First-principles data

[GGA-PBEsol] vacancy-ordered double perovskite Cs2HfCl6: calculated band gap = 4.1 eV; vs observed: optical gap = 5.6 eV (powder, photoluminescence excitation maximum of the intrinsic 375 nm emission)